Calculations on hexagonal Mg2AlB6 (space group P6/mmm, no. 191) with linear response in r²SCAN yield an electron-phonon coupling λ of 0.42. With Boltzmann equation in PET-MAD, on a structure that the potential relaxed and DFT didn't, we obtain for Ba2CaLaSb3 (space group P3c1) (temperature: 300) a mean lattice thermal conductivity at 300 K by the Boltzmann equation in a learned potential of 0.52 W/(m K), a lattice thermal conductivity in its best direction at 300 K by the Boltzmann equation in a learned potential of 0.80 W/(m K), a lattice thermal conductivity in its worst direction at 300 K by the Boltzmann equation in a learned potential of 0.38 W/(m K), a ratio of the best direction's lattice thermal conductivity to the worst's at 300 K by the Boltzmann equation in a learned potential of 2.09, a mean lattice thermal conductivity with one isotope of each element at 300 K by the Boltzmann equation in a learned potential of 0.52 W/(m K) and a mean width of the phonons, as a share of their frequency, at 300 K by the Boltzmann equation in a learned potential of 2.4 %. Calculations on Cs6CdPb8 (space group R-3) with r²SCAN+rVV10 yield a magnetic moment of 0.00 μB per atom. With HSE06 hybrid DFT, we obtain for orthorhombic Mg2NbBO6 (space group Pnma, no. 62) a computed least direct gap of 5.46 eV. With an independent-particle absorption spectrum (r²SCAN, shifted to HSE06's gap), we obtain for rhombohedral K3Cu3As2 (space group R-3m, no. 166) a photon energy at which absorption reaches 1 per μm of 2.06 eV, an electronic permittivity by independent particles of 6.97, a spread of the onset of absorption between polarisations of 0.71 eV and a computed height of the onset of absorption above the band gap of 0.01 eV. With r²SCAN+rVV10, we obtain for monoclinic Sr2P2Se6 (space group P21/c, no. 14) a change of the mean refractive index with pressure of 43.33 10⁻³ per GPa, a largest stress-optic coefficient of 27.61 per TPa, a largest acousto-optic figure of merit for longitudinal sound of 82.4 10⁻¹⁵ s³/kg and a largest Brillouin figure n⁷p²/ρv of 2077.1 10⁻⁹ m² s/kg. With r2SCAN meta-GGA, we obtain for UMoCo2 (space group P2221) a Fermi velocity of 1.26 10⁵ m/s. Calculations on antifluorite Be2Si with r2SCAN meta-GGA yield a density of 2.08 g/cm³ and a states at Fermi level of 0.121 per eV per atom. With r2SCAN meta-GGA, we obtain for trigonal In2Sn2Te5 (space group P-3m1, no. 164) a magnetic moment of 0.00 μB per atom. Calculations on Tl2HfSe3 (space group P21/m) with r²SCAN+rVV10 yield a mean mass of the heavier carrier of 0.78 mₑ. Calculations on sphene (CaTiSiO5) (space group C2/c, no. 15) with G0W0@r²SCAN yield a computed excess of the least direct gap over the band gap by G0W0, before the exciton of 0.08 eV. With HSE06 hybrid DFT, we obtain for monoclinic Y2O2(SO4) (space group C2/c, no. 15) a computed band gap of 6.97 eV. With self-consistent phonons (a learned potential corrected by r²SCAN, on DFT's structure as the potential relaxed it when warm), we obtain for trigonal Sr3Nb6Si4O26 (space group P31m, no. 157) (temperature: 300) a lowest static frequency in the superlattice at 300 K by SCPH in a potential corrected to r2SCAN of 41 cm⁻¹, a static frequency of the softest mode that doubles the cell at 300 K by SCPH in a potential corrected to r2SCAN of 41 cm⁻¹, a static frequency of the lowest optical mode at Γ at 300 K by SCPH in a potential corrected to r2SCAN of 53 cm⁻¹, a static frequency of the lowest optical mode at Γ, if it's polar, at 300 K by SCPH in a potential corrected to r2SCAN of 53 cm⁻¹, an anharmonicity σ, with zero-point motion, at 300 K by SCPH in a potential corrected to r2SCAN of 0.24 and a volume at 300 K by SCPH in a potential corrected to r2SCAN of 13.72 Å³ per atom. Calculations on orthorhombic YRh3Ga2 (space group Imma, no. 74) with r²SCAN+rVV10 yield a spin polarisation of the current, negative for the minority spin of 0.0 %, a root-mean-square Fermi velocity of 5.26 10⁵ m/s, a lowest plasma frequency of any direction of 2.61 eV, a resistivity times mean free path of 14.0 10⁻¹⁶ Ω m², a resistivity times mean free path, along the best axis of 6.7 10⁻¹⁶ Ω m² and a resistivity times mean free path, along the worst axis of 31.6 10⁻¹⁶ Ω m². Calculations on hexagonal CaAgP (space group P-62m, no. 189) with r2SCAN meta-GGA yield a volume of 19.9 Å³ per atom. In experiments on it, the volume is 19.93 Å³/atom (diffraction). With DFT (PBE), we obtain for cubic NaCuH3 (space group Pm-3m, no. 221) a density of 3.45 g/cm³, an energy above competing phases of 54 meV/atom, a cohesive energy of 2.31 eV/atom and a states at Fermi level of 0.12 per eV per atom.